Computed values

[LDA] In3Ni2 [Immm]: density of electronic states g(E) within roughly 0.2 eV on either side of the Fermi level = 0.361 states/eV per atom
[r2SCAN] YFeC [P4/nmm]: volume per atom = 15 Å^3/atom
[AM05] InGa2 [I4/mmm]: heat of formation = 0.0 eV atom⁻¹
[HSE06] SrThBr6 [R-3], +2% biaxial strain in the (0001) plane: computed Eg = 5.5 eV
[r2SCAN+SOC] MoSi2-type Zr2Pd: density of electronic states g(E) within roughly 0.2 eV on either side of the Fermi level = 0.642 states/eV per atom, mean Fermi velocity ⟨vF⟩ = 4.491 10⁵ m/s
[rVV10] Ca4Au2AsP [P2/m] (remark: doubtful: the gap is so narrow that the bands may be crossed or inverted): computed Eg = 0.0 eV
[r2SCAN] Ti6PtSn [Pm-3]: calculated density = 7.443 g/cc, average distance from each atom to its closest neighbor = 2.556 Å, lattice parameter a = 5.118 Å, Sn-site bond length averaged over the 12 nearest neighbours = 2.885 Å
[r2SCAN] Mg2SSe [R-3m], +1% biaxial strain in the (0001) plane: volume per atom = 19 Å^3/atom
[HSE06] Hf3TaBi2P2 [P3m1]: volume per atom = 21 Å^3/atom
[PBEsol] mercury(II) molybdate [C2/c], ε_biax = -2.4% in the (100) plane: static k value = 14
[MACE-MPA-0 (machine-learned potential)] 27R-silicon carbide, +3% strain applied along the [1-100] axis: E_strain = 12.15 meV/atom, uniaxial normal stress (compression negative) = 12.35 GPa
[TM] InAg2Bi [Pm], P = 8 GPa: density of electronic states g(E) within roughly 0.2 eV on either side of the Fermi level = 0.326 states/eV per atom, mean Fermi velocity ⟨vF⟩ = 8.764 10⁵ m/s
[PBEsol] CdHgZn2S4 [Cm], P = 6 GPa (remark: without LO-TO splitting): maximum zone-center phonon frequency (no LO-TO splitting) = 354 cm^-1
[HSE06] SrVF6 [R-3m], at the lattice parameters of BaVF6: total magnetic moment per atom = 0.1 μB/atom
[TASK] gadolinium oxychloride [P4/nmm]: total magnetic moment per atom = 2.3 μB/atom
[HSE06] ScAuZnAl [F-43m]: elastic tensor component C44 = 58.68 GPa, Poisson's ratio (Voigt–Reuss–Hill average) = 0.346, polycrystalline longitudinal sound velocity = 4.379 km/s, vt (polycrystal) = 2.125 km/s, θD from elastic constants = 276.2 K
[PBEsol] GaAlS3 [Cc]: volume per atom = 21 Å^3/atom
[rVV10] HgCP2 [P21/c]: heat of formation = 0.6 eV atom⁻¹
[r2SCAN+D3(BJ)-ATM] BaPtAs2O8 [C2/m] (remark: doubtful): electron effective mass = 1.45 m₀
[MACE-MPA-0 (machine-learned potential)] ZnIn2TiO6 [R3]: volume per atom = 12 Å^3/atom
[LDA] rock-salt InP [Fm-3m], -1.5% uniaxial strain along [111] (remark: without LO-TO splitting): maximum zone-center phonon frequency (no LO-TO splitting) = 182 cm^-1; vs measured: unstrained InP (zinc blende, F-43m): highest zone-centre phonon = 305 cm⁻¹ (single crystal, 300 K, Raman scattering)
[LDA (VWN)] MoHf2S6 [R-3]: density of electronic states g(E) within roughly 0.2 eV on either side of the Fermi level = 0.557 states/eV per atom, spin polarization around the Fermi energy = 41.95 %, largest on-site spin moment = 1.027 μ_B
[AM05] V3Fe [Pm-3n], -0.75% biaxial strain in the (001) plane: density of electronic states g(E) within roughly 0.2 eV on either side of the Fermi level = 0.786 states/eV per atom, E_strain = 2.251 meV/atom, mean biaxial stress (tension positive) = -3.840 GPa
[rev-vdW-DF2] SnO [Pmn21], +3.6% shear strain between [100] and [001] (remark: doubtful: it relaxed to a cell whose proportions differ from the given one's by over 8%; without LO-TO splitting): maximum zone-center phonon frequency (no LO-TO splitting) = 440 cm^-1